{"compound": "InAlPSb", "space_group": "Pmm2, No. 25", "method": "GGA-PBEsol", "density [g/cc]": 4.533, "average distance from each atom to its closest neighbor [angstrom]": 2.522, "cell parameter a [angstrom]": 4.203, "b lattice parameter [angstrom]": 4.271, "cell parameter along the c axis [angstrom]": 6.011, "average Al-site bond length (4 nearest neighbors) [angstrom]": 2.535}
{"compound": "Pt3Pb2TeS", "space_group": "R3m, No. 160", "method": "GGA-PBE", "density [g/cc]": 11.54, "average distance from each atom to its closest neighbor [angstrom]": 2.563}
{"compound": "neodymium rhodium carbide (NdRh3C)", "space_group": "Pm-3m, No. 221", "system": "(001) biaxial strain, ε = -0.75%", "method": "GGA-PBEsol", "density [g/cc]": 10.72, "average distance from each atom to its closest neighbor [angstrom]": 2.248, "shortest center-to-vertex distance in the Nd coordination polyhedron [angstrom]": 2.927, "longest Nd–X distance (X = first-shell neighbor) [angstrom]": 2.950, "out-of-plane strain ε_⊥ for the (001) orientation [%]": 0.788}
{"compound": "gold scandium oxide (AuScO2)", "space_group": "P3m1, No. 156", "method": "PBE+D3(BJ)", "density [g/cc]": 7.444, "average distance from each atom to its closest neighbor [angstrom]": 1.993, "cell parameter a [angstrom]": 3.488, "cell parameter along the c axis [angstrom]": 5.799, "average Sc-site bond length (4 nearest neighbors) [angstrom]": 2.000}
{"compound": "zinc tin lead oxide (ZnSnPb2O4)", "space_group": "I4mm, No. 107", "method": "rev-vdW-DF2", "density [g/cc]": 7.304, "average distance from each atom to its closest neighbor [angstrom]": 2.193, "cell parameter a [angstrom]": 3.959, "cell parameter along the c axis [angstrom]": 19.22, "average Pb-site bond length (4 nearest neighbors) [angstrom]": 2.331}
{"compound": "WSb2", "space_group": "Pnnm", "method": "GGA-PBEsol", "density [g/cc]": 10.55, "average distance from each atom to its closest neighbor [angstrom]": 2.740, "cell parameter a [angstrom]": 6.432, "b lattice parameter [angstrom]": 6.974, "cell parameter along the c axis [angstrom]": 3.000, "average W-site bond length (6 nearest neighbors) [angstrom]": 2.749}
{"compound": "manganese aluminum gallium carbide (Mn6AlGaC2)", "space_group": "P4/mmm, No. 123", "method": "GGA-PBE", "density [g/cc]": 6.785, "average distance from each atom to its closest neighbor [angstrom]": 2.057, "cell parameter a [angstrom]": 3.802, "cell parameter along the c axis [angstrom]": 7.624, "average Al-site bond length (12 nearest neighbors) [angstrom]": 2.685}
{"compound": "wurtzite cuprous iodide", "method": "r2SCAN+D3(BJ)", "density [g/cc]": 5.928, "average distance from each atom to its closest neighbor [angstrom]": 2.583, "cell parameter a [angstrom]": 4.211, "cell parameter along the c axis [angstrom]": 6.950, "shortest interatomic distance involving Cu [angstrom]": 2.583, "experimental value": "a = 4.31 Å (wurtzite, 298 K); CuI (marshite, F-43m): density 5.63 g/cm³"}
{"compound": "HfSiO4 (hafnium orthosilicate)", "space_group": "I41md, No. 109", "method": "r²SCAN", "density [g/cc]": 7.402, "average distance from each atom to its closest neighbor [angstrom]": 1.804, "cell parameter a [angstrom]": 6.382, "cell parameter along the c axis [angstrom]": 5.961, "average Hf-site bond length (6 nearest neighbors) [angstrom]": 2.051, "experimental value": "HfSiO4 (tetragonal, I41/amd): density 7 g/cm³ (298 K)"}
{"compound": "B2 AgMg", "method": "GGA-PBE", "density [g/cc]": 5.926, "average distance from each atom to its closest neighbor [angstrom]": 2.887, "cell parameter a [angstrom]": 3.333, "average Mg-site bond length (8 nearest neighbors) [angstrom]": 2.887, "experimental value": "density 6.013 g/cm³ (beta', single crystal, 350 K), a = 3.31 Å (β, cP2)"}
{"compound": "AuCd", "space_group": "P-6m2", "method": "GGA-PBE", "density [g/cc]": 13.05, "average distance from each atom to its closest neighbor [angstrom]": 2.928, "cell parameter a [angstrom]": 3.145, "cell parameter along the c axis [angstrom]": 4.593, "average Au-site bond length (12 nearest neighbors) [angstrom]": 3.037, "experimental value": "AuCd (trigonal, P31m): density 14.02 g/cm³ (298 K, X-ray density, X-ray diffraction)"}
{"compound": "Dy2IrNi", "space_group": "Fm-3m", "system": "+1.5% uniaxial strain along [001]", "method": "GGA-PBEsol", "density [g/cc]": 12.80, "average distance from each atom to its closest neighbor [angstrom]": 2.896, "shortest center-to-vertex distance in the Ni coordination polyhedron [angstrom]": 2.896, "longest Ni–X distance (X = first-shell neighbor) [angstrom]": 2.896, "mean transverse normal strain [%]": -0.469}
{"compound": "cubic cesium lead trichloride", "space_group": "Pm-3m, No. 221", "method": "GGA-PBE", "density [g/cc]": 3.943, "average distance from each atom to its closest neighbor [angstrom]": 3.102, "cell parameter a [angstrom]": 5.729, "average Pb-site bond length (6 nearest neighbors) [angstrom]": 2.864, "experimental value": "density 4.168 g/cm³ (cubic perovskite, 323 K, X-ray), a = 5.605 Å (perovskite, high-temperature form, above 47 C)"}
{"compound": "scandium gallium aluminum nitride (ScGa2AlN4)", "space_group": "Cmm2, No. 35", "method": "GGA-PBE", "density [g/cc]": 5.573, "average distance from each atom to its closest neighbor [angstrom]": 2.067, "cell parameter a [angstrom]": 4.373, "b lattice parameter [angstrom]": 12.87, "cell parameter along the c axis [angstrom]": 8.492}
{"compound": "Cs2NaInF6 double perovskite", "method": "GGA-PBE", "density [g/cc]": 4.613, "average distance from each atom to its closest neighbor [angstrom]": 2.370, "cell parameter a [angstrom]": 9.067, "average In-site bond length (6 nearest neighbors) [angstrom]": 2.125, "experimental value": "density 4.87 g/cm³ (K2NaCrF6 type, X-ray density), a = 8.905 Å (diffraction)"}
{"compound": "barium chromium rhenium oxide (Ba2CrReO6)", "space_group": "Fm-3m, No. 225", "method": "GGA-PBEsol", "remark": "doubtful", "density [g/cc]": 8.174, "average distance from each atom to its closest neighbor [angstrom]": 2.141, "cell parameter a [angstrom]": 7.909, "average Ba-site bond length (12 nearest neighbors) [angstrom]": 2.796}